DFT results

HSE12 predicts that C15 NbCo2 (Fd-3m) has a mean atomic volume of 12.3 Å³/atom. As measured, it has a volume of 12.95 Å³/atom (diffraction).
HSE06 gives Sr3CaSO3 (Amm2) (remark: doubtful: it includes the strain energy of another functional's geometry) an E_form of -2.55 eV atom⁻¹.